We ran HSE06 on rhenium diboride (ReB2) (No. 166) ((10-10)-plane biaxial strain: +1.6%) (remark: without LO-TO splitting) and found that its top zone-centre optical mode is 861 cm⁻¹.
When TiPtCuIn (No. 216) (using the TiNiCuIn cell parameters) is calculated with PBEsol (remark: without LO-TO splitting), the top zone-centre optical mode is 246 cm⁻¹.
When HgZn4Te5 (No. 160) (+3% axial strain along [1-100] at fixed cross-section) is calculated with PBEsol (remark: without LO-TO splitting), the top zone-centre optical mode is 189 cm⁻¹.
When TaMo2 (No. 227) is calculated with PET-MAD-S 1.6 (machine-learned potential) (remark: without LO-TO splitting), the top zone-centre optical mode is 411 cm⁻¹.
We ran r2SCAN+D3(BJ) on Sc2PbS4 (No. 166) (remark: without LO-TO splitting) and found that its top zone-centre optical mode is 313 cm⁻¹.
We ran HSE06 on Rb2LiAlF6 (P-3m1) (remark: without LO-TO splitting) and found that its top zone-centre optical mode is 689 cm⁻¹.
When MgZn3S2Te2 (C2) is calculated with HSE06 (remark: without LO-TO splitting), the top zone-centre optical mode is 344 cm⁻¹.
We ran GAM on Cs2Ge2O3 (No. 166) (remark: without LO-TO splitting) and found that its top zone-centre optical mode is 551 cm⁻¹.
When LaPtBN (No. 129) is calculated with MACE-MPA-0 (machine-learned potential) (remark: without LO-TO splitting), the top zone-centre optical mode is 986 cm⁻¹.
We ran r²SCAN on Ag3Tl2BiO6 (No. 12) (remark: without LO-TO splitting) and found that its top zone-centre optical mode is 538 cm⁻¹.
We ran r²SCAN on FeIr2Rh (No. 119) (at 6 gigapascals) (remark: without LO-TO splitting) and found that its top zone-centre optical mode is 224 cm⁻¹.
We ran PET-OMat-S (machine-learned potential) on Cd5Hg2S6Se (No. 44) (remark: without LO-TO splitting) and found that its top zone-centre optical mode is 269 cm⁻¹.
We ran CHGNet 0.3.0 (machine-learned potential) on Ti6SeO5 (No. 189) ((10-10)-plane biaxial strain: -2%) (remark: without LO-TO splitting) and found that its top zone-centre optical mode is 417 cm⁻¹.
We ran HSE06 on Sc3As2S (No. 164) ((0001)-plane biaxial strain: +1.2%) (remark: without LO-TO splitting) and found that its top zone-centre optical mode is 288 cm⁻¹.
When Y2ZnNi3 (No. 166) is calculated with HISS (remark: without LO-TO splitting), the top zone-centre optical mode is 260 cm⁻¹.
We ran WC on Be3HgTe4 (No. 215) (remark: without LO-TO splitting) and found that its top zone-centre optical mode is 475 cm⁻¹.
We ran r²SCAN on Ti3CoRh2 (No. 123) (remark: doubtful; without LO-TO splitting) and found that its top zone-centre optical mode is 290 cm⁻¹.
When Li2TiI6 (No. 148) is calculated with LDA (remark: without LO-TO splitting), the top zone-centre optical mode is 301 cm⁻¹.
We ran SOGGA on rock salt indium nitride ((110)-plane biaxial strain: -0.8%) (remark: without LO-TO splitting) and found that its top zone-centre optical mode is 314 cm⁻¹. Experimentally, InN (F-43m) has a highest zone-centre phonon of 457 cm⁻¹ (film, Raman scattering).
When Ta5Sn (Cmmm) is calculated with PET-OMAD-S (machine-learned potential) (remark: without LO-TO splitting), the top zone-centre optical mode is 208 cm⁻¹.
We ran HSE06 on TiCu2 (No. 191) (remark: without LO-TO splitting) and found that its top zone-centre optical mode is 231 cm⁻¹.
When Zn2Ga2Sn2BiSb5 (C2) is calculated with PET-OMat-S (machine-learned potential) (remark: without LO-TO splitting), the top zone-centre optical mode is 195 cm⁻¹.
When nickel orthosilicate (Ni2SiO4) (No. 227) ((111)-plane biaxial strain: +3%) is calculated with PET-OMat-S (machine-learned potential) (remark: without LO-TO splitting), the top zone-centre optical mode is 778 cm⁻¹. In experiments on unstrained Ni2SiO4 (spinel, Fd-3m), the highest zone-centre phonon is 849 cm⁻¹ (Raman).
We ran optB88-vdW on BaPdZn2 (No. 166) (remark: without LO-TO splitting) and found that its top zone-centre optical mode is 180 cm⁻¹.
When Al5PAs3Sb (No. 44) is calculated with GFN1-xTB (tight binding) (remark: without LO-TO splitting), the top zone-centre optical mode is 415 cm⁻¹.
We ran PET-MAD-S 1.6 (machine-learned potential) on ZrHfZn (I4mm) (on the lattice of ZrTiZn) (remark: without LO-TO splitting) and found that its top zone-centre optical mode is 204 cm⁻¹.
When Mg2PdAg (Fm-3m) is calculated with r²SCAN (remark: without LO-TO splitting), the top zone-centre optical mode is 269 cm⁻¹.
When cobalt digermanide (CoGe2) (No. 225) is calculated with PBEsol (remark: without LO-TO splitting), the top zone-centre optical mode is 223 cm⁻¹.
When Zr3Se2 (No. 139) is calculated with BEEF-vdW (remark: without LO-TO splitting), the top zone-centre optical mode is 234 cm⁻¹.
When Cs2RbInF4 (No. 10) is calculated with HSE06 (remark: without LO-TO splitting), the top zone-centre optical mode is 222 cm⁻¹.
We ran SevenNet-l3i5 (machine-learned potential) on MgAgSe2O6 (No. 12) (uniaxial strain ε = +2.4% along [100]) (remark: without LO-TO splitting) and found that its top zone-centre optical mode is 851 cm⁻¹.
When In5GaP2Bi4 (No. 5) (using the In5GaAs2Bi4 cell parameters) is calculated with r²SCAN (remark: without LO-TO splitting), the top zone-centre optical mode is 284 cm⁻¹.